Computed values

compound, symmetry, case, functional, cell volume per atom [Å³/atom], expt.
LaYNi4Ga2, P-6m2, -, WC, 16.9, -
Cs3FeO4, I4/mmm, -, PBEsol, 22.1, -
SrCuTeF, P4/nmm, -, mBEEF, 21.0, -
K4HgP2, R-3m, -, PBEsol, 34.6, volume 35.78 Å³/atom (diffraction)
LaMnPtGe2, I-4m2, -2% isotropic strain within the (001) plane, PET-OMat-S (machine-learned potential), 19.0, -
Ta3TiO8, I-42m, -, PBEsol, 10.3, -
CdMgSeTe, R3m, -, LDA, 29.2, -
MoRu8, I4/mmm, -, GFN1-xTB (tight binding), 14.6, -